First-principles data

With r²SCAN, we obtain for As4S4 (arsenic(II) sulfide) (space group C2/c) an electronic permittivity by r2SCAN of 5.75.
With r²SCAN, we obtain for K2PbO2 (potassium plumbite) (space group P-1) an electronic permittivity by r2SCAN of 3.60.
In the lab, GeO2 (P42/mnm) shows an electronic permittivity of 4.1 (in the basal plane). Calculations on rutile GeO2 (space group P42/mnm) with r²SCAN yield an electronic permittivity by r2SCAN of 3.99.
With r²SCAN, we obtain for InAlSb2 (space group P-4m2) an electronic permittivity by r2SCAN of 11.98.